DFT results

* RuCoNiSi6 in I4mm: PW91 DOS within ~0.2 eV of E<sub>F</sub> 0.349 states/eV per atom
* monoclinic NaAgSc<sub>2</sub>S<sub>4</sub> in C2/m, at 1 GPa: PET-OMAD-S+D3(BJ) (machine-learned potential) cell volume per atom 17.9 Å^3/atom
* tetragonal FeNiO<sub>2</sub> in P4/mmm: LDA (remark: doubtful) DOS within ~0.4 eV of E<sub>F</sub> 1.111 states/eV per atom, spin polarisation near the Fermi level -57.48 %
* tetragonal BaSr<sub>2</sub>Nb<sub>3</sub>O<sub>9</sub> in P4/mmm: MACE-MPA-0 (machine-learned potential) incompressibility 166 GPa
* orthorhombic InNbTe<sub>4</sub> in Imma: HSE06 calculated band gap 0.00 eV
* antiperovskite Ti<sub>3</sub>AlC: SevenNet-0 (machine-learned potential) ΔH<sub>f</sub> -0.63 eV per atom
* orthorhombic Ti<sub>3</sub>Cu<sub>2</sub>Ag in Pmmn: LDA ΔH<sub>f</sub> -0.11 eV per atom
* trigonal ordered CuCl<sub>0.75</sub>Br<sub>0.25</sub> in P3m1: PBE+SOC direction-averaged hole mass m<sub>h</sub> (harmonic mean) 0.761 mₑ
* chalcopyrite CuAlSe2 in I-42d: PBE+D3 calculated band gap 0.98 eV [lab value: band gap = 2.6 eV]
* rhombohedral Sc<sub>5</sub>N<sub>4</sub>P in R-3m, +4.5% biaxial strain in the (11-20) plane, other dimensions held: MACE-MPA-0 (machine-learned potential) strain energy 56.12 meV/atom, mean in-plane stress (negative in compression) 14.14 GPa
* MgCr6Al2GaAs3 in P-6m2: PBE lattice parameter a 5.002 angstrom, c-axis lattice parameter 8.480 angstrom, ρ 6.187 g/cm3, average nearest-neighbor distance 2.553 angstrom, d<sub>min</sub>(Mg–first shell) 2.833 angstrom, first-shell Mg bond distance (max.) 3.260 angstrom
* ordered MoSe<sub>0.5</sub>S<sub>1.5</sub>, 2D sheet, +2.4% uniaxial strain along a shortest lattice vector, other dimensions held: PBE electron effective mass 0.45 mₑ
* trigonal CdHgZn<sub>2</sub>S<sub>4</sub> in P3m1, P3m1 order with 30% unlike pairs: SevenNet-l3i5 (machine-learned potential) Debye temperature from elastic wave velocities 224.8 K
* tetragonal CuSiSb<sub>2</sub> in P4/mmm, at 6 GPa: PW91+SOC cell volume per atom 19.2 Å^3/atom
* tetragonal hafnium dioxide in P4<sub>2</sub>/nmc, at 8 GPa: rSCAN electron effective mass 0.77 mₑ
* tetragonal Ta<sub>3</sub>W<sub>2</sub>C<sub>5</sub> in I4/mmm, -0.8% biaxial strain in the (001) plane: PET-OMAD-S (machine-learned potential) strain energy 3.157 meV/atom, mean in-plane stress (negative in compression) -6.036 GPa
* trigonal ordered Hf<sub>0.2</sub>Ti<sub>0.8</sub>Se<sub>2</sub> in P-3m1: PBE+D3(BJ) lattice parameter a 3.535 angstrom, c-axis lattice parameter 29.37 angstrom, ρ 6.060 g/cm3, average nearest-neighbor distance 2.569 angstrom, d<sub>min</sub>(Ti–first shell) 2.551 angstrom, first-shell Ti bond distance (max.) 2.553 angstrom
* Sb<sub>8</sub>Se<sub>6</sub>Te<sub>5</sub>S, 2D sheet: GLLB-SC direction-averaged hole mass m<sub>h</sub> (harmonic mean) 0.264 mₑ
* cubic potassium silicofluoride in Fm-3m: PET-MAD-S 1.6+D3(BJ) (machine-learned potential) cell volume per atom 14.1 Å^3/atom [lab value: volume = 14.47 Å³/atom (diffraction)]
* M-type LuTaO4 in C2/c: PBE cell volume per atom 12.0 Å^3/atom [lab value: LuTaO4 (P2/c): volume = 11.92 Å³/atom (diffraction)]
* rhombohedral yttrium(III) oxide in R-3c, +1.5% biaxial strain in the (0001) plane: PBE softest optical mode frequency at q = 0 (negative if unstable) 141.3 cm⁻¹, ⟨ε<sub>∞</sub>⟩ 4.161, polarization-averaged long-wavelength refractive index 2.040, optical anisotropy Δn (n<sub>e</sub> − n<sub>o</sub>) -0.068 [lab value: unstrained Y2O3 (Ia-3): electronic permittivity = 3.64; unstrained Y2O3 (bixbyite, Ia-3): refractive index = 1.91 (at 589 nm)]
* cubic strontium zirconium oxide, at 3 GPa: PBE0@PBE calculated band gap 5.98 eV
* cubic ordered Sn<sub>0.375</sub>Si<sub>0.125</sub>Ge<sub>0.5</sub> in P-43m, +2.4% biaxial strain in the (001) plane: PBEsol DOS within ~0.2 eV of E<sub>F</sub> 0.043 states/eV per atom, strain energy 8.390 meV/atom, mean in-plane stress (negative in compression) 2.094 GPa
* W<sub>3</sub>S<sub>4</sub>Se<sub>2</sub>, 2D sheet, +3% biaxial strain in its plane: PBEsol strain energy 26.25 meV/atom, avg. in-plane σ<sub>2D</sub> (tension > 0) 4.645 N/m
* monoclinic WCr<sub>3</sub>O<sub>12</sub> in Pm: r2SCAN+rVV10 (remark: doubtful: it includes the strain energy of another functional's geometry) ΔH<sub>f</sub> -1.74 eV per atom
* CsRbF2 in R-3m: PET-MAD-S 1.6 (machine-learned potential) cell volume per atom 24.6 Å^3/atom
* MgHg3Zn2Te6 in P3m1: PET-OMat-S (machine-learned potential) ΔH<sub>f</sub> -0.36 eV per atom
* tetragonal perovskite barium titanium oxide, at 2 GPa: PBEsol lattice parameter a 3.949 angstrom, c-axis lattice parameter 3.999 angstrom, ρ 6.209 g/cm3, average nearest-neighbor distance 2.090 angstrom, d<sub>min</sub>(Ba–first shell) 2.769 angstrom, first-shell Ba bond distance (max.) 2.852 angstrom [lab value: BaTiO3 (P4mm) at ambient pressure: density = 6.02 g/cm³ (300 K); BaTiO3 (ferroelectric tetragonal perovskite, P4mm) at ambient pressure: a = 3.992, c = 4.036 Å (300 K)]
* orthorhombic MgSn<sub>2</sub>Cd<sub>2</sub>S<sub>5</sub> in Imm2, +0.8% biaxial strain in the (010) plane: LDA cell volume per atom 20.8 Å^3/atom
* MoOS in P4/nmm: LDA (remark: doubtful: it relaxed to a cell whose proportions differ from the given one's by over 8%) calculated band gap 0.00 eV
* Na3Cl2Br in P-6m2: PBE cell volume per atom 24.7 Å^3/atom
* orthorhombic Hf<sub>4</sub>ZrC<sub>2</sub>N<sub>3</sub> in Imm2, -3% biaxial strain in the (001) plane: PBE DOS within ~0.2 eV of E<sub>F</sub> 0.232 states/eV per atom, strain energy 39.82 meV/atom, mean in-plane stress (negative in compression) -18.11 GPa